Compound, Symmetry, Case, Functional, Remark, Result, experiment
WTiSi2(010), "P-6m2, No. 187", 5.9 Å film, LDA, -, E_vac − E_F 3.77 eV, -
orthorhombic PtSi, Pnma, "(100) surface, 11.2 Å film", PBE, -, D(E) averaged from about 0.2 eV below to about 0.2 eV above E_F 0.279 states/eV per atom, -
Nb2CN(010), "C2/m, No. 12", 7.9 Å film, PBE, -, γ_surf 2.58 J/m², -
Bi2Sb4Se2Te7, "Cm, No. 8", "I_Te (site 6 of 7), 14.3% I", AM05, -, calculated largest E_g near the Fermi energy 0.211 eV; calculated highest occupied to lowest unoccupied eigenvalue gap 0.000 eV, -
hexagonal Sc3In, -, "Sc_i^0, 24-atom cell", PBE, -, D(E) averaged from about 0.4 eV below to about 0.4 eV above E_F 1.325 states/eV per atom, -
SnSiO4(100), "P-421m, No. 113", 8.9 Å film, LDA, -, E_vac − E_VBM 7.92 eV, -
SnTe, "R-3m, No. 166", "free-standing 2D crystal, 3 layers", LDA, doubtful: the gap is so narrow that the bands may be crossed or inverted, calculated minimum vertical band gap 0.119 eV, "SnTe (ferroelectric distorted rock salt, 1 unit cell thick, Fm-3m): band gap 1.5 eV (few layers, film, 0.63 nm, (001) face, 4.7 K, scanning tunneling spectroscopy)"
CoNiB, "Ima2, No. 46", -, PBEsol, -, unit-cell edge length a 4.159 Å; lattice parameter b 4.917 Å; c-axis length 4.922 Å, -